Formula, Symmetry, System, Method, Remark, Result, expt.
fersmite (calcium metaniobate), -, calcium 2p3/2 core state, HSE06, -, EB measured from E_VBM 342.24 eV, -
delta′-niobium mononitride, -, -, HSE06 with spin–orbit coupling, -, undoped Seebeck coefficient at 300 K in the density-of-states scattering model -4 μV K⁻¹; undoped Seebeck coefficient at 600 K in the density-of-states scattering model -8 μV K⁻¹; undoped Seebeck coefficient at 900 K in the density-of-states scattering model -14 μV K⁻¹, -
Cu₂NiO₄, "I4₁/a, #88", -, r²SCAN+U, -, frequency-pressure slope of the highest phonon mode 4.5 cm-1/GPa; mode Grüneisen parameter γ(ω_max) 0.98; minimum mode Grüneisen parameter γ_min (ω ≥ 50 cm-1) 0.12; volumetric elastic modulus 148 GPa, -
BiLa₃O₃, "C2/m, #12", -, r2SCAN, -, root-mean-square displacement of La along one axis at 0 K 0.035 Å; root-mean-square displacement of Bi along one axis at 0 K 0.035 Å; root-mean-square displacement of O along one axis at 0 K 0.063 Å, -
B₄HoW, "Pbam, #55", at 600 K, r2SCAN, -, κL along a 15 W/m-K; lattice contribution to the b-axis thermal conductivity 13 W/m-K; phonon thermal conductivity parallel to c 18 W/m-K, -
Cr3Si-type Mo₃Sn, -, at 300 K, r2SCAN, -, cubic force at classical thermal amplitudes (% of harmonic) 11; four-phonon share of heat-carrying phonon scattering in per cent 3; Wigner coherence term as a percentage of total κL 2, -
rubidium metavanadate, "Pbcm, #57", -, r2SCAN, -, E_form -2.54 eV per atom, -
Br₃CsYb, "Pm3̄m, #221", -, r²SCAN+rVV10, -, E_form -2.18 eV per atom, -
LaBi5O9, Cm, electrons, r²SCAN with spin–orbit coupling, -, Seebeck coefficient α for a doping density of 1e+18/cm³ at 900 K -680 μV K⁻¹; Seebeck coefficient α for a doping density of 1e+19/cm³ at 900 K -483 μV K⁻¹; Seebeck coefficient α for a doping density of 1e+20/cm³ at 900 K -285 μV K⁻¹; Seebeck coefficient α for a doping density of 1e+21/cm³ at 900 K -106 μV K⁻¹, -
ordered Mg₀.₅Cd₀.₅S, "Pna2₁, #33", -, r2SCAN, -, phonon contribution to the Helmholtz free energy (T = 50 K) 38 meV atom⁻¹; phonon contribution to the Helmholtz free energy (T = 100 K) 35 meV atom⁻¹; phonon contribution to the Helmholtz free energy (T = 200 K) 17 meV atom⁻¹; phonon contribution to the Helmholtz free energy (T = 298 K) -10 meV atom⁻¹; phonon contribution to the Helmholtz free energy (T = 600 K) -134 meV atom⁻¹; phonon contribution to the Helmholtz free energy (T = 1000 K) -358 meV atom⁻¹, -
AgGeIrO₆, "C2/c, #15", -, HSE06, -, ε_inf 9.68; refractive index n 3.11; birefringence 0.260; below-gap reflectance 0.264; αel 18.4 Å³ per formula unit, -
SrAlH5, Pbcm, at 600 K, r2SCAN, -, phononic part of the thermal conductivity 2.4 W/m-K; lattice thermal conductivity κ_pure of isotopically pure material 2.4 W/m-K; lattice thermal conductivity including grain-boundary scattering (100 nm grains) 2.1 W/m-K; thermal diffusivity of the lattice 0.84 mm²/s; CV 2.87 MJ/(m³ K); heat-capacity-weighted anharmonic linewidth-to-frequency ratio in percent 7.0, -
ordered Sn₀.₂₅Ge₀.₇₅Te, "Pmn2₁, #31", -, r²SCAN+rVV10, -, E_form -0.08 eV per atom, -
AsNiO₃, "P1, #1", -, r²SCAN+U, without LO-TO splitting, highest Γ-point phonon frequency 863 cm⁻¹, -
LiSrSb, Pnma, electrons, HSE06 with spin–orbit coupling, -, Seebeck coefficient α for a doping density of 1e+18/cm³ at 900 K -620 μV K⁻¹; Seebeck coefficient α for a doping density of 1e+19/cm³ at 900 K -436 μV K⁻¹; Seebeck coefficient α for a doping density of 1e+20/cm³ at 900 K -251 μV K⁻¹; Seebeck coefficient α for a doping density of 1e+21/cm³ at 900 K -100 μV K⁻¹, -
GdPt₂Si₂, "P4/nmm, #129", -, r2SCAN, -, percentage change in lattice constant a for a volume change of 1% 0.39; Δc/c (%) per 1% ΔV/V 0.22, -
LiLa4AuO8, Cmmm, -, r2SCAN, -, root-mean-square displacement of Li along one axis at 298 K 0.125 Å; root-mean-square displacement of La along one axis at 298 K 0.069 Å; root-mean-square displacement of Au along one axis at 298 K 0.066 Å; root-mean-square displacement of O along one axis at 298 K 0.089 Å, -
AsCoO₆V, "P3̄1c, #163", -, HSE06, -, ε_inf 5.69; refractive index n 2.39; birefringence 0.390; below-gap reflectance 0.168; αel 13.1 Å³ per formula unit, -
AgIn₅Te₈, "P4̄2m, #111", mobile electrons, HSE06 with spin–orbit coupling, -, Seebeck coefficient α for a doping density of 1e+18/cm³ at 900 K -490 μV K⁻¹; Seebeck coefficient α for a doping density of 1e+19/cm³ at 900 K -311 μV K⁻¹; Seebeck coefficient α for a doping density of 1e+20/cm³ at 900 K -173 μV K⁻¹, -
Sr2ZnBiP, P21/m, at 600 K, r²SCAN+rVV10, -, κL along a 0.66 W/m-K; lattice contribution to the b-axis thermal conductivity 1.4 W/m-K; phonon thermal conductivity parallel to c 0.58 W/m-K, -
boron nitride, "P6₃/mmc, #194", -, r²SCAN+rVV10, has imaginary modes; without LO-TO splitting, highest Γ-point phonon frequency 1373 cm⁻¹, "highest zone-centre phonon 1366 cm⁻¹ (hexagonal, AA' stacking, Raman spectroscopy)"
Cs₂GeLi₂O₄, "P1̄, #2", mobile electrons, r²SCAN with spin–orbit coupling, -, maximum S²σ/τ at 300 K 2.7 ×10¹⁰ W/(m K² s); maximum S²σ/τ at 600 K 7.3 ×10¹⁰ W/(m K² s); maximum S²σ/τ at 900 K 13 ×10¹⁰ W/(m K² s), -
Cd2P2Se6, R-3, -, r²SCAN+rVV10, -, energy above the hull (EAH) 0.0 meV atom⁻¹; cohesive energy (E_coh) 3.01 eV per atom; mass per unit volume 5.09 g cm⁻³, "density 5.12 g/cm³ (rhombohedral, experimental density)"
AuMn₂, "I4/mmm, #139", -, r2SCAN, -, upper limit of the phonon spectrum 230 cm⁻¹; mean vibrational frequency 150 cm⁻¹; TD derived from the average phonon frequency 288 K; widest phononic band gap 36 cm⁻¹; zero-point vibrational energy (ZPVE) 27.9 meV atom⁻¹; specific heat capacity at constant volume cV (T = 298 K) 0.232 J/g·K, -